DFT results

DSH predicts that Cs₂Rb₂KCuSb₂ [R3̄m] (+2% biaxial strain in the (10-10) plane) has a calculated band gap Eg of 1.48 eV.
GW (G0W0@r2SCAN) gives CsLiTeBr4Cl2 [C2] a calculated band gap Eg of 4.56 eV.
mTASK predicts that C4H3N3 [Pc] (at 1.5 GPa) has a calculated band gap Eg of 5.23 eV.
DFT-PBEsol predicts that MgCd3S3Te [P3m1] (on the lattice of MgZn3S3Te) has a calculated band gap Eg of 0.00 eV.
DFT-r2SCAN predicts that HfTa₄W₅ [P4/mmm] has a calculated band gap Eg of 0.00 eV.
DFT-r2SCAN gives CrPd₄Au₃ [I4/mmm] (spins ferromagnetic) a calculated band gap Eg of 0.00 eV.
DFT-HSE06 predicts that Cs₂Cu₂Cd₂Se₃S [Cm] (+0.75% uniaxial strain along [100]) has a calculated band gap Eg of 2.81 eV.
DFT-r2SCAN gives La3Ga4 [Immm] a calculated band gap Eg of 0.00 eV.
revM11 predicts that SrZrO₃ (strontium zirconate) [Cmcm] (at 7.5 GPa) has a calculated band gap Eg of 11.00 eV.
HSE06@PBE predicts that WSSe [Pm] (+2.25% uniaxial strain along [001]) has a calculated band gap Eg of 1.51 eV. Measurements on WSSe (P3m1) find an optical gap of 1.9 eV (film, 1 layer, 0 K, photoluminescence).
MN12-SX predicts that KNa₂YCl₆ [R3] (+1.5% biaxial strain in the (0001) plane) has a calculated band gap Eg of 6.08 eV.
DFT-HSE06 gives Ti₃FePdNi₃ [P4mm] (on the lattice of Mn3FePdNi3) a calculated band gap Eg of 0.00 eV.
DFT-HSE06 predicts that WPt2S4Se2 [P3m1] has a calculated band gap Eg of 0.00 eV.
r2SCAN+rVV10 predicts that PbAg₂C₂O₆ [P3̄] has a calculated band gap Eg of 3.19 eV.
DFT-HSE06 gives In6AlGaSb8 [Amm2] a calculated band gap Eg of 0.51 eV.
HSE06@PBE gives Mo₄SSe₃Te₄ [Cm] (+2.4% shear strain between [010] and [100]) a calculated band gap Eg of 1.00 eV.
BEEF-vdW gives AgCuZn₄ [C2/m] (remark: doubtful: it relaxed to a cell whose proportions differ from the given one's by over 8%) a calculated band gap Eg of 0.00 eV.
HSEsol predicts that KRbSe₂O₈F₂ [P1] has a calculated band gap Eg of 5.17 eV.
HSE12s predicts that Ag₇In [Pmmm] has a calculated band gap Eg of 0.00 eV.
HSE06+D3 predicts that Kr [Fm-3m] (at 4.5 GPa) has a calculated band gap Eg of 9.06 eV. In experiments on Kr (solid, Fm-3m) at ambient pressure, the band gap is 11.62 eV (4.2 K, exciton absorption series limit).
DFT-HSE06 predicts that HfSe₂ (hafnium diselenide) [P4₂/nmc] has a calculated band gap Eg of 0.80 eV. Measurements on HfSe2 (CdI2 type, P-3m1) find a band gap of 1.13 eV (indirect, optical absorption).
BEEF-vdW gives MnS₆F₂ [C2/m] (spins ferromagnetic) a calculated band gap Eg of 1.36 eV.
r2SCAN+D3(BJ) gives C₂₅H₂₀BrNO₃ [P1] (at 1.5 GPa) (remark: doubtful: the cell isn't fully relaxed) a calculated band gap Eg of 3.29 eV.
PBEsol+DMFT gives MnRh2Al4 [R-3m] (on the lattice of MnCo2Al4) a calculated band gap Eg of 0.00 eV.
HSEsol gives C2H8MgN2O4S2 [P21/c] (at 4 GPa) a calculated band gap Eg of 5.24 eV.
DFT-PBEsol predicts that cadmium tin phosphide chalcopyrite (remark: doubtful: it relaxed to a cell whose proportions differ from the given one's by over 8%) has a calculated band gap Eg of 0.36 eV. Experiment gives it a band gap of 1.17 eV (chalcopyrite, 298 K, direct).
DFT (LDA) gives VMnCoCu [Pmmm] (remark: doubtful) a calculated band gap Eg of 0.00 eV.
DFT-PBEsol gives η-AuSn₄ [Ccce] (+2.4% uniaxial strain along [100]) a calculated band gap Eg of 0.00 eV.
DD-r2SCANH predicts that C₄H₉NO₄Se [Pc] (+1.6% biaxial strain in the (001) plane, other dimensions held) has a calculated band gap Eg of 7.35 eV.
DFT-HSE06 gives PdRu [P3̄m1] a calculated band gap Eg of 0.00 eV.
LDA+U predicts that CdNiO₂ [Pmmm] has a calculated band gap Eg of 0.17 eV.
DFT-r2SCAN gives Ca₂BO₃F [R3̄c] a calculated band gap Eg of 4.11 eV.